DFT results

Crystal, Symmetry, Method, Average volume per atom [Å3/atom], experimental value
2H-LiTaS2, -, r2SCAN+rVV10, 15.5, -
orthorhombic Cr2TeO6, "P21212, No. 18", r2SCAN+U, 10.4, Cr2TeO6 (P42/mnm): volume = 10.35 Å³/atom (diffraction)